Simulation summary

| Formula | Space group | System | Functional | Calculated lowest direct bandgap [eV] | experiment |
|---|---|---|---|---|---|
| tetragonal Sn₂CdTe₃ | I4/mmm, no. 139 | (100)-oriented surface, 4.4 Å film | r2SCAN | 1.092 | - |
| trigonal HgSnS₂ | P3̄m1, no. 164 | (101̄0)-oriented surface, 12.6 Å film | r2SCAN+D3(BJ)-ATM | 0.710 | - |
| monoclinic Sn₂ZrS₂Se₄ | Cm, no. 8 | 2D slab, 1 layer | HSE12s | 1.758 | - |
| trigonal FeMg₂BaH₈ | P3̄m1, no. 164 | (101̄0)-oriented surface, 3.9 Å film | HSE06 | 3.682 | - |
| monoclinic Sn₃ZrSe₈ | P2/m, no. 10 | 2D slab, 2 layers | HSE06+D3 | 0.945 | - |
| tetragonal TiSrN₂ | P4/nmm, no. 129 | - | HSE12+SOC | 2.364 | band gap = 1.63 eV (polycrystal, optical absorption edge) |
| orthorhombic CeSr₂O₄ | Pbam, no. 55 | - | HSE06 | 4.386 | - |
| SrAg2Te2 | I4/mmm | (100) surface, 8.4 Å film | r2SCAN | 0.844 | - |